Computed values

| compound | symmetry | system | functional | result | measured |
|---|---|---|---|---|---|
| Mo4TcSiB2 | I4/mcm, tetragonal | spin-orbit: if heavy | r²SCAN with the coupling to phonons | Sommerfeld constant from r2SCAN with any spin-orbit coupling correction included 27.00 mJ/(mol K²) | - |
| hafnium zirconium nitride (Hf2ZrN) | Cmmm, orthorhombic | - | the Boltzmann equation for a metal (r²SCAN, scaled by Ziman's formula, with PBEsol's spin-orbit correction) | r2SCAN Ziman electron-phonon resistivity at 77 K, SOC-corrected where applicable 3.48 micro-ohm cm | - |
| indium aluminum fluoride (InAl2F9) | P321, trigonal | - | Boltzmann equation in r²SCAN | off-diagonal share of the lattice thermal conductivity at room temperature from r2SCAN Boltzmann transport 12.22 %; lattice thermal conductivity anisotropy ratio κ_max/κ_min at room temperature (BTE, r2SCAN) 1.58; lattice thermal conductivity along the least conductive direction at room temperature (BTE, r2SCAN) 3.28 W/(m·K); average frequency-normalised phonon linewidth at room temperature (Boltzmann transport, r2SCAN) 2.51 %; orientationally averaged κ_lat at room temperature from r2SCAN 3.9 W/(m·K) | - |
| lead titanium oxide (Pb15TiO17) | Pmm2, orthorhombic | - | r²SCAN+rVV10 | formation energy -1.47 eV atom⁻¹ | - |
| copper selenide (Cu2Se) | P42_12, tetragonal | - | r²SCAN+rVV10 | bulk modulus B 36 GPa | - |
| cesium telluride (Cs2Te3) | Cmc2_1, orthorhombic | (221)-oriented surface | r²SCAN+rVV10 | E_surf 0.26 J/m² | - |
| Hf-Ti-Pt-Zn compound HfTiPt4Zn2 | P4/mmm, tetragonal | (111)-oriented surface | r2SCAN | E_surf 1.99 J/m² | - |
| calcium yttrium telluride (Ca3YTe4) | P4/mmm, tetragonal | - | r2SCAN | net magnetic moment μ 0.00 Bohr magnetons per atom | - |
| aluminum boride (Al3B8) | Pmmm, orthorhombic | - | r2SCAN | mean atomic volume 9.0 Å³/atom | - |
| Th-Ni-Bi compound Th6Ni5Bi8 | I-4, tetragonal | - | r2SCAN | D_calc 11.91 g cm⁻³; energy relative to competing phases -2 meV per atom; cohesive energy E_c 4.80 eV atom⁻¹ | - |
| platinum silver phosphide (Pt5AgP) | P4/mmm, tetragonal | - | r²SCAN+rVV10 | net magnetic moment μ 0.00 Bohr magnetons per atom | - |
| SrSnSeS2 | Pnma, orthorhombic | carriers: electrons, per-atom: 0.1 | r2SCAN | r2SCAN superconducting transition temperature at a doping of 0.1 electrons per atom 10.6 K; anisotropic T_c at a doping of 0.1 electrons per atom (r2SCAN) 11.3 K; r2SCAN electron-phonon coupling constant λ at a doping of 0.1 electrons per atom 0.94; logarithmic average phonon frequency ω_log at a doping of 0.1 electrons per atom in r2SCAN 14.5 meV | - |
| Ba2OSe | Pnma, orthorhombic | - | r²SCAN+rVV10 | modulus of rigidity 21 GPa; elastic modulus (E) 53 GPa | - |
| ordered Ga1.5Al0.5O3 | R3, rhombohedral | - | r2SCAN | calculated band gap E_g 4.12 eV | Ga1.5Al0.5O3 (alloy, monoclinic beta, C2/m): band gap 5.15 eV (film, XPS energy loss onset) |
| Ag3In8Ga | C2 | - | r2SCAN | mean interband contribution to Im ε between 800 and 2500 nm 82.9; average 700–1350 nm optical absorption per particle volume for a small spherical nanoparticle in water 2.0 μm² per μm³; average 400–700 nm optical absorption per particle volume for a small spherical nanoparticle in water 7.8 μm² per μm³ | - |
| NaV4O10F | Fmm2, orthorhombic | temperature: 300 | Boltzmann equation in PET-MAD, on a structure that the potential relaxed and DFT didn't | fractional contribution of the wave-like channel to κ_ph at room temperature from the BTE using a machine-learning potential (MLP) 33.00 %; 4ph share of the total scattering rate of heat-carrying phonons at room temperature (phonon BTE with an ML potential) 21.0 %; MFP below which phonons contribute 50% of κ_lat at room temperature (ML potential, BTE) 2.6 nm; MLIP lattice thermal conductivity in the a direction at room temperature from the phonon BTE 1.67 W/(m·K); κ_lat along the b axis at room temperature from the phonon Boltzmann equation with a machine-learned potential 0.73 W/(m·K); κ_L along c at room temperature (MLIP-BTE) 2.02 W/(m·K) | - |